{"compound": "monoclinic InIrO4", "space_group": "P2/c, no. 13", "system": "(001) facet, 5.3 Å thick", "method": "hybrid DFT (HSE06)", "remark": "doubtful", "calculated band gap [eV]": 0.98}
{"compound": "monoclinic TiHf3S4Se4", "space_group": "Cm, no. 8", "method": "r2SCAN+D3(BJ)", "calculated band gap [eV]": 0.43}
{"compound": "orthorhombic Lu2S2Te", "space_group": "Immm, no. 71", "method": "DFT (PBEsol)", "calculated band gap [eV]": 1.42}
{"compound": "BaFe2P2O8", "space_group": "R-3", "experimental value": "optical gap = 1.5 eV (optical spectroscopy)", "method": "DFT (PBEsol)", "calculated band gap [eV]": 0.00}
{"compound": "orthorhombic CuAg5", "space_group": "Amm2, no. 38", "method": "DFT (PBEsol)", "calculated band gap [eV]": 0.00}
{"compound": "tetragonal GaInAg2Te4", "space_group": "I-42m, no. 121", "system": "(100) facet, 9.4 Å thick", "experimental value": "AgGa0.5In0.5Te2 (alloy, I-42d): band gap = 1.14 eV (film, optical absorption)", "method": "HISS", "calculated band gap [eV]": 1.32}
{"compound": "orthorhombic RhScAs", "space_group": "Pnma, no. 62", "system": "(001) facet, 15.0 Å thick", "method": "DFT (PBEsol)", "calculated band gap [eV]": 0.00}
{"compound": "orthorhombic AuPd2Zr2", "space_group": "Cmcm, no. 63", "method": "hybrid DFT (HSE06)", "calculated band gap [eV]": 0.00}